Calculated properties

crystal; symmetry; theory; remark; result; measured
Rb3U4O13; Cmcm, No. 63; r2SCAN+U; -; cell volume per atom 16 Å³/atom; -
Li3LaFeN3; R-3, No. 148; r2SCAN+rVV10; -; E_f -0.8 eV per atom; -
Li5Co2MnO8; C2/m, No. 12; r2SCAN+U; -; E_f -1.8 eV per atom; -
AgInS2 (silver indium disulfide); R-3m, No. 166; r2SCAN; -; cell volume per atom 20 Å³/atom; volume = 19.76 Å³/atom (diffraction)
CdGeO3 (cadmium metagermanate); R32, No. 155; r2SCAN; -; "volumetric mass density 3.34 g/cm^3; atomization energy per atom 4.12 eV per atom"; CdGeO3 (diopside type, C2/c): density = 5.7 g/cm³ (direct density measurement)
La3Mn4Al4; I4/mmm, No. 139; r2SCAN; -; E_f -0.3 eV per atom; -
CuBrCl; Cm, No. 8; r2SCAN+rVV10; -; "maximum atomic magnetic moment μ_max 0.52 μB; volume magnetization μ_0M 0.00 T; lowest energy among non-FM spin configurations, referenced to FM -22 meV per magnetic atom"; -
Na2FeTeO6; R3, No. 146; r2SCAN+U; the magnetic order is undecided; magnetization M 0.4 μ_B/atom; -
BiSbTe3; R3m; a Pourbaix diagram (r2SCAN+D4, with tabulated energies of ions and oxides); -; "worst-case fractional loss of atoms except O and H by dissolution or volatilisation at pH 1 for potentials from −0.7 to 0.7 V 80 %; volume of O-bearing solid corrosion products normalised to the parent volume where the parent is least stable in the −0.7 to 0.7 V window at pH 1 0.5; highest energy above the Pourbaix hull at pH 1 for potentials from −0.7 to 0.7 V 1.19 eV per atom"; -
KMnGa2As; P4/nmm, No. 129; PBE; -; E_f -0.2 eV per atom; -
BOBr; P4_1, No. 76; r2SCAN; -; E_f -1.6 eV per atom; -
Al3PS3; R-3m; HSE06; -; calculated bandgap 2.2 eV; -
Li2EuBe2Ge2; P6_3/mmc, No. 194; r2SCAN+rVV10; -; "G-modulus 52.6 GPa; Young's modulus (Y) 120 GPa"; -
K4Mn3Br12; I4/m, No. 87; r2SCAN; -; cell volume per atom 30 Å³/atom; -
InGe2I4Cl; Fmm2, No. 42; r2SCAN+rVV10; -; magnetization M 0.0 μ_B/atom; -
MgBe4CN2; R-3m; PBE; -; "G-modulus 180 GPa; Young's modulus (Y) 409 GPa"; -
K2CuMnF6; P4/m, No. 83; r2SCAN+U; -; calculated bandgap 0.0 eV; -
La3Zn3SbSi2O14; P321; HSE06; -; "calculated minimum direct energy gap 5.33 eV; volumetric mass density 5.49 g/cm^3"; -
Pt2Mo-type MoNi2; Immm; r2SCAN; -; E_f 0.0 eV per atom; -
Na3PbF6; P2_1/c, No. 14; HSE06; -; calculated minimum direct energy gap 1.30 eV; -
Mg5Be2B12; P6/mmm; PBE; -; cell volume per atom 9 Å³/atom; -
BaFeAlO4; P6_3, No. 173; r2SCAN+U+rVV10; -; volumetric mass density 4.35 g/cm^3; -
AgGaP2S6; P-31c; GW (G0W0@r2SCAN); -; calculated bandgap 2.1 eV; -
Cs2ZrF6; Fm-3m; r2SCAN; -; "volumetric mass density 3.97 g/cm^3; ΔE vs. competing phases 35 meV/atom; atomization energy per atom 5.03 eV per atom"; -